[strained cells' levels (r2SCAN, without spin-orbit coupling)] diopside-type CaMgGe2O6: valence-band deformation potential = 1.5 eV
[phonons at Γ and the response to a field (r2SCAN+rVV10)] BiSc3S6 (space group P21/m): static relative permittivity supplied to AMSET = 40.6, effective phonon energy for polar optical scattering = 30 meV
[DFT (r2SCAN)] Mn3Pt (space group P63/mmc): shear modulus = 66 GPa, E = 167 GPa
[hybrid DFT (HSE06)] Rb2WO4 (rubidium tungstate) (space group C2/m): formation energy per atom = -2.2 eV/atom
[DFT (r2SCAN)] La2Co2AlC (space group Immm): formation energy per atom = -0.3 eV/atom
[DFT (r2SCAN)] RaGa4O7 (space group Pnma): total magnetic moment per atom = 0.0 μ_B/atom
[DFT (r2SCAN)] Ag2Ga2SeS3 (space group C2): formation energy per atom = -0.6 eV/atom
[DFT (r2SCAN)] FeSi2 (iron disilicide) (space group Cmce): mean atomic volume = 12 Å3/atom [lab value: volume = 12.54 Å³/atom (diffraction)]
[DFT (r2SCAN)] NbCuSi2 (space group P4/nmm): Drude relaxation time at 300 K (r2SCAN, with any spin-orbit correction) = 36.5 fs, r2SCAN Ziman electron-phonon resistivity at 77 K, SOC-corrected where applicable = 2.01 uOhm cm, r2SCAN plasma energy including any spin-orbit correction = 2.25 eV, temperature coefficient of the phonon-limited resistivity at 300 K (r2SCAN, with any spin-orbit correction) = 0.429 % per K, r2SCAN electrical resistivity anisotropy ratio (max/min, including any SOC correction) = 1.23, electrical resistivity due to phonon scattering at 300 K in the direction of highest conductivity (r²SCAN plus any spin-orbit coupling correction) = 23.06 uOhm cm
[DD-r2SCANH with spin-orbit coupling] La3In5O12 (space group Ia-3d): computed electronic band gap = 4.6 eV
[DFT (r2SCAN)] KO3 (space group I4/mcm): shear modulus = 11 GPa, E = 28 GPa
[DFT (r2SCAN)] Sr2Sc2O5 (space group Pbam): mean atomic volume = 14 Å3/atom
[DD-RSH-CAM with spin-orbit coupling] chalcopyrite AgGaSe2 (space group I-42d): computed electronic band gap = 1.8 eV [lab value: band gap = 1.8 eV]
[the bands' velocities (r2SCAN, with PBEsol's spin-orbit correction)] Hf3Re2Au (space group P4/mmm): r2SCAN plasma energy including any spin-orbit correction = 3.68 eV
[DFT (r2SCAN)] RbCd4Bi3 (space group P4/mmm): total magnetic moment per atom = 0.0 μ_B/atom
[DFT (r2SCAN)] TiTe5 (space group Cmcm): ratio of the second-largest to the largest principal plasma energy = 0.97, solar absorptivity of a planar surface = 49 %, luminous transmittance in daylight (10 nm film) = 31 %, plasmonic FOM (−Re ε/Im ε) at 633 nm = 0.00, power reflection coefficient at 633 nm = 46 %, difference in %R between polarizations (λ = 633 nm) = 24 points